DFT (PBEsol) run on ZrY4N5 (space group I4/m) finished: average DOS within approximately ±0.4 eV of the Fermi level = 0.143 states/eV per atom
r2SCAN meta-GGA run on IrHfGe (100) (space group Pnma), 6.5 Å film finished: calculated band gap Eg = 0.0 eV; vs experiment: bulk IrHfGe (Pnma): band gap 0 eV (a metal, no gap)
r2SCAN meta-GGA run on Hg5S2Se2Te (100) (space group I-4m2), 6.5 Å film finished: calculated band gap Eg = 0.8 eV
DFT (PBEsol) run on Heusler Co2MnSi, point defect W_{Mn}, 1 in 8 finished: substitution energy E_sub = 1.5 eV
r2SCAN meta-GGA run on karrooite (MgTi2O5) (space group Cmcm), Co substituting for Ti, 1 in 12 finished: substitution energy E_sub = 8.2 eV
r2SCAN meta-GGA run on Mg5La6Ag (space group Cmmm), (100) surface, 8.2 Å film finished: average DOS within approximately ±0.2 eV of the Fermi level = 1.054 states/eV per atom
HISS run on Zn3Ga2RuSc3 (space group P-62m) finished: calculated band gap Eg = 0.0 eV
MACE-MPA-0 (machine-learned potential) run on HfTlS2Cl (space group P21/m) finished: volume per atom = 27 A^3/atom
HSE06 hybrid DFT run on RhIrW2, film with its surfaces parallel to the (110) planes, about 8 Å thick, with Cu for the outermost Rh finished: work function Φ = 4.5 eV
r²SCAN+SOC run on GeSiC (space group I41md) finished: average DOS within approximately ±0.4 eV of the Fermi level = 0.115 states/eV per atom
HSE06 hybrid DFT run on In4BSb5 (space group Cm), Ga substituting for In (site 1 of 2), 1 in 12 finished: substitution energy E_sub = -0.1 eV
r2SCAN meta-GGA run on Hf2WSi2 (space group P4/mbm), (100) surface, 16.5 Å film finished: calculated band gap Eg = 0.0 eV
r²SCAN+D3(BJ) run on Bi5SbS4Te5 (space group P3m1), point defect As_{S} (site 1 of 4), 1 in 12 finished: substitution energy E_sub = 1.3 eV
HSE06 hybrid DFT run on Nb2SnPtS8 (space group Pm) finished: calculated band gap Eg = 0.0 eV
r2SCAN meta-GGA run on CuCaO2 (space group Cmmm) finished: enthalpy of formation = -1.9 eV per atom
MACE-MPA-0 (machine-learned potential) run on V5Mo (space group C2/m) finished: enthalpy of formation = -0.1 eV per atom
DFT (PBEsol) run on AgRbO2 (space group Cmcm) finished: volume per atom = 21 A^3/atom
SevenNet-0+D3(BJ) (machine-learned potential) run on Bi2In2Se5 (space group P-3m1), point defect In_{Se}[0] (next to 3 Bi and 3 In), 36-atom cell, from the pure elements finished: formation energy = 1.5 eV
PBEsol+DMFT run on In2Ni6N (space group Fm-3m), point defect V_{In}[0], 36-atom cell finished: largest long-lived d-shell local moment in the paramagnetic state = 0.096 Bohr magnetons, largest instantaneous d-shell magnetic moment = 1.039 Bohr magnetons
r2SCAN meta-GGA run on ZrMnSrN3 (110) (space group P21/m), 9.0 Å film finished: largest single-site spin moment (m_max) = 2.322 Bohr magnetons
HSE06 hybrid DFT run on Ca2SiS4 (001) (space group Fddd), 11.2 Å film finished: calculated Eg^dir = 3.795 eV
HSE06 hybrid DFT run on MoW6 (101) (space group I4/mmm), 9.4 Å film finished: work function Φ = 4.0 eV
r2SCAN meta-GGA run on MoNbSi (10-10) (space group P-62m), 11.9 Å film finished: average DOS within approximately ±0.2 eV of the Fermi level = 0.548 states/eV per atom
HSE06 hybrid DFT run on Bi2RuNaO6 (001) (space group P21/c), 16.0 Å film (remark: not the ground state) finished: ionization potential = 5.2 eV